Computed values

Calculations on RbBe2F5 (C2, no. 5) with PBEsol0 yield a calculated band gap of 10.3 eV.

With DFT-PBEsol, we obtain for Cd4SSe2Te (I-42m) an elastic constant C33 of 62.73 GPa, an elastic constant C44 of 22.76 GPa, a Poisson's ratio (Hill average) of 0.362, a longitudinal speed of sound in a polycrystal of 3.590 km/s, a transverse speed of sound in a polycrystal of 1.669 km/s and an elastic Debye temperature of 183.1 K.

Calculations on InNbO4 (indium orthoniobate) (Cmcm, no. 63) with r2SCAN+D3(BJ) (remark: without LO-TO splitting) yield a top optical phonon of 903 cm⁻¹. Experimentally, InNbO4 (P2/c) has a highest zone-centre phonon of 817 cm⁻¹ (powder, Raman spectroscopy).

Calculations on kotulskite (palladium monotelluride) (-1.5% uniaxial strain along [0001]) with DFT-r2SCAN yield a mean transverse strain of 0.484 %.

Calculations on 8H-carborundum (+3% uniaxial strain along [0001], other dimensions held) with DFT-HSE06 yield a calculated smallest direct gap of 3.859 eV. When unstrained SiC (3C, F-43m) is measured, the smallest direct gap is 6.0 eV (298 K).

With SCAN, we obtain for TiSi2C3 (P3m1) (remark: doubtful) a mean electron mass of 1.14 electron masses.

Calculations on rutile-type osmium(IV) oxide with r2SCAN-L yield a volume of 11 Å³ per atom. Experiment gives it a volume of 10.75 Å³/atom (diffraction).

Calculations on Zn2GaAl3O8 (R-3m) (+1.2% biaxial strain in the (0001) plane) with DFT-r2SCAN yield an energy relative to the unstrained cell of 3.669 meV/atom and a mean in-plane stress, positive in tension of 5.001 GPa.

With HSEsol, we obtain for Re2CoSn3 (Cmmm, no. 65) a calculated band gap of 0.0 eV.

With PET-MAD-S 1.6+D3(BJ) (machine-learned potential), we obtain for In3Ga2Al2P7 (I-4m2, no. 119) a shear modulus (Hill average) of 40.33 GPa, a Young's modulus (Hill average) of 102.7 GPa, an elastic constant C11 of 137.1 GPa, an elastic constant C12 of 30.31 GPa, an elastic constant C13 of 57.54 GPa and an elastic constant C33 of 112.6 GPa.

With PBEsol+D3(BJ), we obtain for BaSrTe2 (R3m, no. 160) a hole mass (harmonic mean over directions) of 0.311 m_e, a shear modulus (Hill average) of 18.45 GPa, a Young's modulus (Hill average) of 47.88 GPa, an elastic constant C11 of 55.74 GPa and an elastic constant C12 of 30.80 GPa.

Calculations on YAgSe2 (P2/m, no. 10) with DFT-HSE06 yield a calculated band gap of 2.4 eV.

With SG4, we obtain for LaHfRh2 (P4/mmm, no. 123) an elastic Debye temperature of 218.7 K.

With HSE12, we obtain for BaCuAs2 (Cmcm, no. 63) a density of states within about 0.2 eV of the Fermi level of 0.198 states/eV per atom.

With DFT-HSE06, we obtain for RePt3 (I4/mmm, no. 139) (remark: without LO-TO splitting) a top optical phonon of 196 cm⁻¹.

With DFT (LDA), we obtain for Ba2AgCu (R3m, no. 160) a lowest optical phonon at the zone centre (negative if imaginary) of 47.87 cm⁻¹.

Calculations on AlB5P5As (Pm, no. 6) with DFT-PBEsol (remark: without LO-TO splitting) yield a top optical phonon of 753 cm⁻¹.

With DFT-r2SCAN, we obtain for Y2CN2O2 (P63/mmc, no. 194) a lowest optical phonon at the zone centre (negative if imaginary) of 19.47 cm⁻¹, a mean lattice thermal conductivity at 300 K of 8.499 W/(m K), a lattice thermal conductivity across the c axis at 300 K of 10.44 W/(m K) and a mean lattice thermal conductivity at 300 K with a single isotope of each element of 8.501 W/(m K).

Calculations on ZnGeN2 (zinc germanium dinitride) (R-3m, no. 166) with DFT-PBEsol yield an elastic Debye temperature of 588.5 K.

With DFT (LDA), we obtain for Pb3CGe2 (I-4m2, no. 119) (remark: without LO-TO splitting) a top optical phonon of 426 cm⁻¹.

With DFT-PBEsol, we obtain for Sc2RuAl (Fm-3m, no. 225) (on the lattice of Sc2RuCo) an electron-phonon coupling constant λ of 0.327 and an electrons' mean free path at 300 K of 6.832 nm.

Calculations on In2Al3As5 (I-4m2, no. 119) (at 4 GPa) with rMS-RPBEl yield a volume of 24 Å³ per atom.

With GLLB-SC, we obtain for Al3Ga2Sb2As3 (Cm, no. 8) a calculated band gap of 1.6 eV.

Calculations on wurtzite-derived Mg2SbN3 (Cmc21, no. 36) with PET-MAD-S 1.6 (machine-learned potential) yield a mean lattice thermal conductivity at 300 K of 39.26 W/(m K) and a mean lattice thermal conductivity at 300 K with a single isotope of each element of 40.79 W/(m K).

With BEEF-vdW, we obtain for Ta2NbN3 (Cm, no. 8) a volume of 11 Å³ per atom.

Calculations on Ge13C (I-4m2, no. 119) (+2% biaxial strain in the (001) plane) with DFT-r2SCAN yield a density of states within about 0.4 eV of the Fermi level of 0.086 states/eV per atom, an energy relative to the unstrained cell of 7.558 meV/atom and a mean in-plane stress, positive in tension of 2.764 GPa.

Calculations on orthorhombic tridymite (silicon(IV) oxide) (C2221, no. 20) (-1% biaxial strain in the (001) plane) with Tersoff (force field) yield a volume of 16 Å³ per atom. In experiments on unstrained SiO2 (C2221), the volume is 15.08 Å³/atom (diffraction).

With RS-DDH, we obtain for CS14 (R-3m) a calculated smallest direct gap of 4.621 eV.

With SevenNet-0 (machine-learned potential), we obtain for Nb2VMo (Fm-3m) a volume of 16 Å³ per atom.

Calculations on K2AgSb (Cmcm, no. 63) with LAK yield an energy of formation of -0.5 eV per atom.

With DFT-PBEsol, we obtain for Cs4Sr4P2BiAs (I4mm) a bulk modulus of 18 GPa.

With LDA (VWN), we obtain for KICl2 (potassium iododichloride) (R-3m, no. 166) a hole mass (harmonic mean over directions) of 1.410 m_e.